Cu2V2O7 (C2/c): calculated and measured properties

Band gap: calculated: r2SCAN+U 1.61 eV; r2SCAN 0.96 eV; HSE06 2.77 eV | experiment: 2.22 eV (powder, diffuse reflectance); 1.91 eV (optical absorption edge)
Volume: calculated: r2SCAN+U 12.02 Å³/atom; r2SCAN 12.09 Å³/atom | experiment: 13.30 Å³/atom (diffraction)
Density: calculated: r2SCAN 4.26 g/cm³; r2SCAN+U 4.28 g/cm³ | experiment: 3.869 g/cm³ (β (ziesite), calculated from X-ray cell); 3.86 g/cm³ (β (ziesite), measured specific gravity, synthetic)
Bulk modulus: calculated: r2SCAN 51.8 GPa | experiment: 53.9 GPa (single crystal, single-crystal X-ray diffraction in helium)